We ran r²SCAN+rVV10 on Hf$_{2}$SnS$_{3}$Se$_{3}$ (space group R3) and found that its reciprocal of the direction-averaged inverse hole effective mass is 0.345 mₑ.

When ordered NaVBr$_{2.5}$Cl$_{0.5}$ (space group Amm2) is calculated with PET-OMat-S (machine-learned potential) (remark: not the ground state), the softest optical mode frequency at q = 0 (negative if unstable) is -61.57 cm^-1.

We ran HSE06 hybrid DFT on ZrTaGa$_{4}$Al$_{6}$ (space group I$\bar{4}$2m) and found that its cell volume per atom is 18 Å3/atom.

When ScAlSb2S6 (space group R3m) is calculated with HSE06+D3(BJ), the cell volume per atom is 21 Å3/atom.

When Hf2MoIn (space group P4/mmm) (at 6 GPa) is calculated with HSE06 hybrid DFT, the density of states N(E) averaged over approximately E$_{F}$ ± 0.2 eV is 0.377 states/eV per atom and the average Fermi velocity is 5.291 10⁵ m/s.

When Cu$_{6}$MgAl (space group P$\bar{6}$m2) is calculated with r2SCAN meta-GGA, the resistivity ρ at 300 K is 5 μΩ-cm.

When Cs$_{2}$AgAs (space group Cmcm) (biaxial ε$_{∥}$ = +3%, (001) plane) is calculated with r2SCAN meta-GGA, the strain energy is 6.107 meV atom⁻¹ and the mean in-plane normal stress in the tension-positive convention is 0.831 GPa.

We ran HSE06+D3 on ZrSe$_{2}$Br$_{2}$ (space group C2/m) (biaxial ε$_{∥}$ = -2.4%, (001) plane) and found that its cell volume per atom is 27 Å3/atom.

We ran DFT (PBEsol) on 3R β-CuCNS (space group R3m) (+2% uniaxial strain along [11-20]) and found that its theoretical energy gap is 2.1 eV. Experiment gives unstrained CuCNS (beta, hexagonal (rhombohedral), R3m) a band gap of 3.6 eV (powder, UV-visible absorption).

When La$_{2}$CuSi$_{3}$ (space group P$\bar{6}$m2) is calculated with DFT (PBEsol), the resistivity ρ at 300 K is 42 μΩ-cm.

We ran HSE06+BSE on ordered In$_{0.2}$Al$_{0.8}$N (space group R$\bar{3}$m) (under an applied pressure of 8 GPa) and found that its E$_{b}$ (lowest direct exciton) is 0.323 eV and its BSE refractive index at 589 nm is 2.367.

When TiP$_{4}$ (space group C2/m) is calculated with DFT-LDA, the cell volume per atom is 16 Å3/atom.

When In$_{2}$S$_{2}$Se (space group Immm) is calculated with PET-MAD-S 1.6 (machine-learned potential), the cell volume per atom is 25 Å3/atom.

We ran MS1 on Co2SbAsS2 (space group P21) and found that its ΔE$_{f}$ is -0.5 eV/atom.

When MgZrIrIn (space group F-43m) is calculated with PET-OMAD-S (machine-learned potential) (remark: without LO-TO splitting), the maximum zone-center phonon frequency (no LO-TO splitting) is 289 cm^-1.

When VTa$_{2}$Nb$_{2}$ (space group P$\bar{1}$) is calculated with PBEsol+DMFT, the largest long-lived d-shell local moment in the paramagnetic state is 0.496 μB, the largest instantaneous d-shell magnetic moment is 1.955 μB and the quasi-particle mass in units of the bare band mass is 1.188.